DFT results

[r2SCAN+rVV10] Mo2Rb5S10Sc3 in C2/m, monoclinic: V/N = 23.3 Å3/atom
[r2SCAN] Li5Mn3P4 in I-42m, tetragonal: V/N = 16.2 Å3/atom
[r2SCAN] BaO8Rh4 in C2/m, monoclinic: V/N = 11.6 Å3/atom
[r2SCAN] BeNi2Pd2 in I4/mmm, tetragonal: V/N = 11.7 Å3/atom
[r2SCAN+U+rVV10] Rb2MnBr5 in P4/mmm: V/N = 34.4 Å3/atom
[r2SCAN] AlCsF3 in I4mm, tetragonal: V/N = 19.9 Å3/atom
[r2SCAN] Co2Ni3Si3Y in Cmcm, orthorhombic: V/N = 13.4 Å3/atom
[r2SCAN] AuK4Sn3Tl in Cc, monoclinic: V/N = 36.3 Å3/atom
[HSE06+D3] NbO4V in I4_1md, tetragonal: V/N = 10.8 Å3/atom
[r2SCAN+U+rVV10] AgCl3Mn in Pm-3m, cubic: V/N = 23.4 Å3/atom
[r2SCAN] BiLiO4Pd2 in P4/nmm, tetragonal: V/N = 13.0 Å3/atom [experiment: volume 13.00 Å³/atom (diffraction)]
[r2SCAN] O2Rb2 in Pnma, orthorhombic: V/N = 21.0 Å3/atom
[r2SCAN] H4NiSr2 in P2_13, cubic: V/N = 15.4 Å3/atom
[r2SCAN] Co4F12Rb3 in P4/mmm, tetragonal: V/N = 13.9 Å3/atom
[r2SCAN] Fe2PPd in I-42m, tetragonal: V/N = 12.7 Å3/atom
[r2SCAN+rVV10] ClCuLu2Se3 in P3m1, trigonal: V/N = 23.9 Å3/atom
[r2SCAN] Al3PSe3 in Pc, monoclinic: V/N = 23.6 Å3/atom
[r2SCAN+rVV10] Cl7Mg2Sc in C2/m, monoclinic: V/N = 23.5 Å3/atom
[r2SCAN+U] AlCa2O5V in Cm, monoclinic: V/N = 12.0 Å3/atom
[r2SCAN] CaK2O4Si in I-4, tetragonal: V/N = 16.5 Å3/atom
[r2SCAN+rVV10] Cl3P2SbSe3 in P31m, trigonal: V/N = 29.9 Å3/atom
[r2SCAN] wolframite-type MgWO4 in P2/c, no spin: V/N = 10.9 Å3/atom [experiment: MgWO4 (P2/c): volume 11.00 Å³/atom (diffraction)]
[r2SCAN] O5V2 in Cc, monoclinic, nonmagnetic calculation: V/N = 19.1 Å3/atom [experiment: O5V2 (Pmmn): volume 12.65 Å³/atom (diffraction)]
[r2SCAN] BaPo2Rb2 in P-3m1, trigonal: V/N = 50.1 Å3/atom
[r2SCAN] RaTe2 in C2/c, monoclinic: V/N = 44.4 Å3/atom
[r2SCAN+U] Ca7Fe2O9 in P-3m1, trigonal: V/N = 12.8 Å3/atom
[r2SCANh] CdPdO2 in Pmna: V/N = 13.9 Å3/atom
[r2SCAN+U] monoclinic O2W: V/N = 11.4 Å3/atom [experiment: volume 11.09 Å³/atom (diffraction)]
[r2SCAN] BCMn2O6 in P1, triclinic: V/N = 9.7 Å3/atom
[r2SCAN+rVV10] Bi2BrGdI4 in P2_1/m, monoclinic: V/N = 38.6 Å3/atom
[r2SCAN] KFe2S3 in Cmcm: V/N = 23.0 Å3/atom [experiment: volume 22.51 Å³/atom (diffraction)]
[r2SCAN+D4] Cl5P in C2/m, monoclinic: V/N = 25.3 Å3/atom